Computed values

orthorhombic tungsten platinum silicide W3PtSi5 in Imm2, #44; SevenNet-0 (machine-learned potential); volume 14.2 Å3/atom
orthorhombic Ti3VSi2Ge2 in Pmmm, #47, (001) plane strained biaxially by -1.6%; DFT (PBE); volume 14.8 Å3/atom
monoclinic scandium indium aluminum nitride Sc2In2AlN5 in C2/m, #12, +1.5% strain applied along the [010] axis; r2SCAN meta-GGA; volume 11.5 Å3/atom
indium antimonide-I; DFT (PBE); volume 36.5 Å3/atom; vs experimental value: volume 34.12 Å³/atom (diffraction)
trigonal magnesium zinc oxide MgZn5O6 in P-3m1, #164; DFT (PBE); volume 10.1 Å3/atom
monoclinic B2NP in Cm, #8; PET-OMat-S (machine-learned potential); volume 9.0 Å3/atom
tetragonal lithium copper bromide LiCuBr2 in P-4m2, #115, (001) plane strained biaxially by -1.5%; r²SCAN+D3(BJ); volume 22.3 Å3/atom
SrSnO3 in Imma, +1.5% biaxial strain in the (001) plane; MACE-MPA-0+D3(BJ) (machine-learned potential); volume 13.7 Å3/atom; vs experimental value: unstrained SrSnO3 (Pnma): volume 13.13 Å³/atom (diffraction)